Simulation summary

monoclinic ordered MgSn0.5Ge0.5AsP (space group #5); DFT-PBEsol; longitudinal sound speed in the polycrystalline material 4.929 km s⁻¹; transverse elastic wave velocity in the polycrystal 2.584 km s⁻¹; Θ_D (elastic) 295.7 K
tetragonal HfTa3Nb2Au2 (space group #107); DFT-PBEsol; longitudinal sound speed in the polycrystalline material 4.162 km s⁻¹; transverse elastic wave velocity in the polycrystal 1.914 km s⁻¹; Θ_D (elastic) 246.1 K
antiperovskite Ca3NBi; DFT-r2SCAN; longitudinal sound speed in the polycrystalline material 5.129 km s⁻¹; transverse elastic wave velocity in the polycrystal 3.254 km s⁻¹; Θ_D (elastic) 372.2 K
monoclinic In6P4SbAs (space group #8); PET-MAD-S 1.6+D3(BJ) (machine-learned potential); longitudinal sound speed in the polycrystalline material 4.317 km s⁻¹; transverse elastic wave velocity in the polycrystal 2.271 km s⁻¹; Θ_D (elastic) 251.5 K
orthorhombic SrMgZnAl2 (space group #44); DFT-PBEsol; longitudinal sound speed in the polycrystalline material 5.293 km s⁻¹; transverse elastic wave velocity in the polycrystal 3.150 km s⁻¹; Θ_D (elastic) 369.3 K
monoclinic Zr4Sc2C3 (space group #12); HISS; longitudinal sound speed in the polycrystalline material 6.309 km s⁻¹; transverse elastic wave velocity in the polycrystal 3.596 km s⁻¹; Θ_D (elastic) 461.2 K
A15 Nb3Sb, pressure: 4 GPa; DFT-r2SCAN; longitudinal sound speed in the polycrystalline material 5.933 km s⁻¹; transverse elastic wave velocity in the polycrystal 3.206 km s⁻¹; Θ_D (elastic) 406.6 K; vs experiment: Nb3Sb (Pm-3n) at ambient pressure: Debye temperature = 345 K (by calorimetry)
cubic TiTaMoAl (space group #216); DFT-r2SCAN; longitudinal sound speed in the polycrystalline material 5.431 km s⁻¹; transverse elastic wave velocity in the polycrystal 2.626 km s⁻¹; Θ_D (elastic) 346.5 K
monoclinic ordered Mg0.25Hg0.25Zn0.25Cd0.25Te (space group #8); DFT-PBEsol; longitudinal sound speed in the polycrystalline material 3.220 km s⁻¹; transverse elastic wave velocity in the polycrystal 1.575 km s⁻¹; Θ_D (elastic) 165.2 K
cubic Mg2Ta2O7 (space group #227); SevenNet-l3i5 (machine-learned potential); longitudinal sound speed in the polycrystalline material 6.368 km s⁻¹; transverse elastic wave velocity in the polycrystal 3.595 km s⁻¹; Θ_D (elastic) 515.3 K
tetragonal ordered Pd2Si0.75Ge0.25 (space group #107); DFT-PBEsol; longitudinal sound speed in the polycrystalline material 5.196 km s⁻¹; transverse elastic wave velocity in the polycrystal 2.401 km s⁻¹; Θ_D (elastic) 330.0 K
cubic HfRuFeAl (space group #216); PET-OMat-S (machine-learned potential); longitudinal sound speed in the polycrystalline material 5.169 km s⁻¹; transverse elastic wave velocity in the polycrystal 2.754 km s⁻¹; Θ_D (elastic) 375.0 K